orthorhombic ordered Sc0.5In0.25Al0.25N (Cmmm) by DFT (LDA) => calculated largest energy gap near the Fermi level 0.795 eV, calculated gap between the highest occupied and lowest unoccupied levels 0.795 eV
Sc2In3GaN6 (Pm), neutral N vacancy (next to 5 In and 1 Sc), 24-atom cell by DFT-HSE06 => calculated largest energy gap near the Fermi level 0.454 eV, calculated gap between the highest occupied and lowest unoccupied levels 0.000 eV
KHgC2N2I (Cmcm), Al substituting for Hg, 1 in 6 by DFT (LDA) => calculated largest energy gap near the Fermi level 2.283 eV, calculated gap between the highest occupied and lowest unoccupied levels 0.000 eV
tetragonal Y2VPO8 (I-4m2) by DD-RSH-CAM => calculated largest energy gap near the Fermi level 6.667 eV, calculated gap between the highest occupied and lowest unoccupied levels 6.667 eV
beta-arsenic(III) telluride (R-3m), Si substituting for Te (3-fold site), 1 in every 21 substituted by r²SCANh (remark: doubtful) => calculated largest energy gap near the Fermi level 0.292 eV, calculated gap between the highest occupied and lowest unoccupied levels 0.292 eV [lab value: undoped As2Te3 (C2/m): band gap 1.0 eV (298 K)]
AgNCO (Cmcm), Si substituting for O, 8.33% Si by DFT (LDA) => calculated largest energy gap near the Fermi level 0.652 eV, calculated gap between the highest occupied and lowest unoccupied levels 0.000 eV [lab value: undoped AgNCO (Cmcm): optical gap 4.0 eV (optical)]
wurtzite-stannite Cu2MnSiSe4 by r²SCANh => calculated largest energy gap near the Fermi level 1.803 eV, calculated gap between the highest occupied and lowest unoccupied levels 1.803 eV, maximum site-projected spin moment 4.504 μB
trigonal Bi2Sb4SeTe8 (P3m1) by HSE06+D3(BJ) => calculated largest energy gap near the Fermi level 0.469 eV, calculated gap between the highest occupied and lowest unoccupied levels 0.469 eV
monoclinic palladium diselenide (P21/c), Te substituting for Se, 6.25% Te-doped by r²SCAN+rVV10 => calculated largest energy gap near the Fermi level 0.407 eV, calculated gap between the highest occupied and lowest unoccupied levels 0.407 eV [lab value: undoped PdSe2 (Pbca): band gap 0.4 eV (thermal gap)]
triclinic ZnGa2SSe3 (P1), neutral vacancy on the Se sublattice (site 1 of 3), cell size N_atoms = 35 by r²SCAN+rVV10 => calculated largest energy gap near the Fermi level 2.084 eV, calculated gap between the highest occupied and lowest unoccupied levels 2.084 eV
monoclinic CdSb2Se4 (C2/m), Hg substituting for Sb, 1 in every 12 substituted by HSE06+D3(BJ) => calculated largest energy gap near the Fermi level 0.778 eV, calculated gap between the highest occupied and lowest unoccupied levels 0.000 eV
trigonal Mg3MnN3 (P-3) by PBE0 => calculated largest energy gap near the Fermi level 2.529 eV, calculated gap between the highest occupied and lowest unoccupied levels 2.529 eV, maximum site-projected spin moment 1.800 μB
rhombohedral LaSc3O6 (R3) by DFT-r2SCAN => calculated largest energy gap near the Fermi level 4.827 eV, calculated gap between the highest occupied and lowest unoccupied levels 4.827 eV
monoclinic strontium tungsten oxide (C2/c) by revM11 => calculated largest energy gap near the Fermi level 11.93 eV, calculated gap between the highest occupied and lowest unoccupied levels 11.93 eV
trigonal TlHgInCl6 (P312) by DFT-HSE06 => calculated largest energy gap near the Fermi level 3.634 eV, calculated gap between the highest occupied and lowest unoccupied levels 3.634 eV
orthorhombic Rb2PbO3 (Pnma) by DFT-PBEsol (remark: doubtful) => calculated largest energy gap near the Fermi level 1.519 eV